Calculated properties

r²SCAN predicts that the (011) surface of Y3Ni2Ga9 [Immm] (no spin) has a workfunction of 4.09 eV.
r²SCAN gives Cu2 Mn1 Sn1 [Fm-3m, no. 225] an enthalpy of formation of 0.00 eV/atom.
r²SCAN+rVV10 gives Cd4 S1 Te3 [P-4m2, no. 115] a rigidity modulus of 14 GPa and an elastic modulus of 38 GPa.
r²SCAN+rVV10 predicts that Ba2 Cu1 Ga1 [R3m, no. 160] has a net spin moment of 0.00 μ_B/atom.
r²SCAN gives the (010) surface of TlO(OH) [Pmn21] a surface formation energy of 0.66 J/m^2.
r²SCAN+rVV10 predicts that a neutral Te vacancy in Sc2GeTe4 [R-3m] has a total magnetic moment difference (cell with one vacancy minus perfect cell) of 0.00 Bohr magnetons.
DD-r²SCANH with spin-orbit coupling predicts that Ag3 P1 S4 [Pmn21, no. 31] has a computed band gap E_g of 2.62 eV. When it is measured, the band gap is 2.43 eV (powder, diffuse reflectance).
r²SCAN predicts that interstitial N in TaW [Cmmm] has a binding energy of an extra nitrogen atom to the host lattice of 1.39 eV, an effective volume of one added nitrogen atom of 7.0 Å^3 and a ΔM_tot of the cell on adding one N atom of 0.00 Bohr magnetons.